Computed values

When C₁₂H₄N₄S₃ (space group Pna2₁, orthorhombic) (P = 4.5 GPa) is calculated with MACE-MPA-0+D3(BJ) (machine-learned potential), the lowest optical phonon at the zone centre (negative if imaginary) is 27.64 cm⁻¹.
When Ti4W5 (space group P-3m1) is calculated with PET-OMAD-S (machine-learned potential), the volume is 15.6 Å³/atom.
In experiments on C5H8N4O4 (Cc), a = 16.047, b = 5.028, c = 10.388 Å (single crystal, 100 K, single-crystal X-ray diffraction, on the paper's own axes). When C5H8N4O4 (space group Cc) (at 4 GPa) is calculated with r2SCAN+D3(BJ), the lattice constant b is 4.659 Å, the lattice constant c is 9.510 Å, the density is 1.886 g/cm³, the mean distance to the nearest neighbour is 1.116 Å, the shortest distance from N to its first shell of neighbours is 1.009 Å and the longest distance from N to its first shell of neighbours is 1.052 Å.
We ran GLLB-SC on ZrO2 (space group P3121) (on the lattice of TiO2) (remark: doubtful) and found that its hole mass (harmonic mean over directions) is 3.357 m_e.
We ran DFT (r2SCAN) on Cu₂SnTe₃ (space group Cc, monoclinic) (ordered Cc structure) and found that its theoretical band gap is 0.00 eV.
We ran hybrid DFT (HSE06) on CaMgAl₂O₅ (space group Cm, monoclinic) and found that its theoretical smallest direct gap is 4.850 eV and its median energy of the optical transitions is 12.30 eV.
When ordered Sc₂S₁.₅Te₁.₅ (space group Cm, monoclinic) is calculated with rev-vdW-DF2 (remark: doubtful: the gap is so narrow that the bands may be inverted), the hole mass (harmonic mean over directions) is 0.380 m_e.
We ran PET-MAD-S 1.6 (machine-learned potential) on Mg₂SnCdSe₄ (space group C2/m, monoclinic) and found that its volume is 22.9 Å³/atom.
We ran DFT (r2SCAN) on Ir₃CuAl₆ (space group P3m1, trigonal) (+2% biaxial strain in (0001), no Poisson relaxation) and found that its density of states within about 0.2 eV of the Fermi level is 0.410 states/eV per atom and its mean in-plane stress, positive in tension is 6.818 GPa.
When C₄H₁₂Br₄FeAs (space group F4̄3m, cubic) (P = 1 GPa) is calculated with rVV10, the hole mass (harmonic mean over directions) is 0.916 m_e and the largest spin moment on one atom is 3.657 μB.
When Zn₅S₂Se₂Te (space group C2/m, monoclinic) is calculated with DFT-PBEsol, the density of states within about 0.2 eV of the Fermi level is 0.127 states/eV per atom.
When VCr₇ (space group I4/mmm, tetragonal) is calculated with DFT-PBEsol, the lowest optical phonon at the zone centre (negative if imaginary) is 191.8 cm⁻¹.
We ran DFT-PBEsol on Mg₂SnO₃ (space group P2/m, monoclinic) and found that its volume is 12.1 Å³/atom.
We ran HSE03 on Cs3VTe4 (space group I-43m) and found that its volume is 48.6 Å³/atom.
We ran DFT (r2SCAN) on AuInSe₂ (space group R3̄m, rhombohedral) and found that its formation energy is -0.28 eV/atom.
When LaInMgTeSe₂ (space group Pm, monoclinic) is calculated with PET-OMAD-S (machine-learned potential), the formation energy is -1.09 eV/atom.
When WCo5 (space group Cmmm) is calculated with DFT (r2SCAN), the formation energy is 0.14 eV/atom.
We ran DFT-PBEsol on ZnGaF₅ (space group Immm, orthorhombic) (-3% strain applied along the [100] axis) and found that its electron effective mass is 0.42 m_e.
In experiments on KTaO3 (Pm-3m), the electron mass is 0.69 m_e (perovskite). When perovskite potassium metatantalate is calculated with hybrid DFT (HSE06), the electron effective mass is 0.41 m_e.
When CuGa₂S₄ (space group P3̄m1, trigonal) is calculated with rVV10, the density of states within about 0.2 eV of the Fermi level is 0.393 states/eV per atom.
When Cd₅SSeTe₃ (space group Cm, monoclinic) is calculated with BEEF-vdW (remark: doubtful: it includes the strain energy of another functional's geometry), the formation energy is -0.50 eV/atom.
When BaPbRuGe₂ (space group I4mm, tetragonal) is calculated with vdW-DF2, the volume is 27.2 Å³/atom.
When KInO₂ (space group R3̄m, rhombohedral) is calculated with DFT (r2SCAN), the formation energy is -1.53 eV/atom.
We ran hybrid DFT (HSE06) on Tl₂Cu₂ZrSe₄ (space group C2/m, monoclinic) and found that its shortest distance from Se to its first shell of neighbours is 2.439 Å and its longest distance from Se to its first shell of neighbours is 2.718 Å.